{"compound": "LaZn3Al", "space_group": "I4mm", "system": "+1.6% uniaxial strain along [110]", "method": "HSE06", "density of states within about 0.2 eV of the Fermi level [states/eV per atom]": 0.321}
{"compound": "MgZrCoIn", "space_group": "#93", "method": "PET-OMat-S (machine-learned potential)", "energy of formation [eV per atom]": -0.02}
{"compound": "MgZrPdHg", "space_group": "#216", "method": "PBEsol", "bulk modulus [GPa]": 117}
{"compound": "Sr2CaRuO6", "space_group": "#87", "system": "biaxially strained by -2.4% in the (001) plane", "method": "HSE06", "volume [Å³ per atom]": 13.0}
{"compound": "TiC", "space_group": "P63/mmc", "system": "at 2 GPa", "method": "PBEsol", "volume [Å³ per atom]": 10.4, "expt.": "TiC (Fm-3m) at ambient pressure: volume = 10.13 Å³/atom (diffraction)"}
{"compound": "TaS2", "space_group": "P42/mnm", "method": "PBEsol", "volume [Å³ per atom]": 19.6, "expt.": "TaS2 (Fmm2): volume = 35.06 Å³/atom (diffraction)"}
{"compound": "GdH3", "space_group": "P63/mmc", "method": "PBEsol+SOC", "net moment [μB per atom]": 1.74}
{"compound": "Pb3ZnSe4", "space_group": "R-3m", "method": "GFN1-xTB (tight binding)", "bulk modulus [GPa]": 76}
{"compound": "In2AlP2Sb", "space_group": "P-3m1", "method": "LDA", "density of states within about 0.2 eV of the Fermi level [states/eV per atom]": 0.394}
{"compound": "ZrNb2C2", "space_group": "#71", "method": "PBEsol", "lowest optical phonon at the zone centre (negative if imaginary) [cm⁻¹]": 170.1}
{"compound": "Y2C3N6", "space_group": "#12", "method": "RS-DDH", "calculated band gap [eV]": 4.17}
{"compound": "Lu6TaO12", "space_group": "#148", "method": "MACE-MPA-0 (machine-learned potential)", "bulk modulus [GPa]": 156}
{"compound": "ScAlO3", "space_group": "P21/m", "method": "r²SCAN+D3(BJ)", "lowest optical phonon at the zone centre (negative if imaginary) [cm⁻¹]": 123.8, "mean electronic relative permittivity": 3.321, "long-wavelength refractive index (mean over directions)": 1.822}
{"compound": "Mg2HgZnSe4", "space_group": "#160", "method": "PBEsol", "mean electron mass [electron masses]": 0.08}
{"compound": "rock-salt AlN", "system": "under uniaxial strain of +1.5% in the [001] direction", "method": "MEAM (force field)", "energy relative to the unstrained cell [meV/atom]": 2.101, "uniaxial stress, positive in tension [GPa]": 5.027}
{"compound": "Cu6SnGe", "space_group": "#123", "method": "LDA", "remark": "doubtful: it includes the strain energy of another functional's geometry", "energy of formation [eV per atom]": 0.02}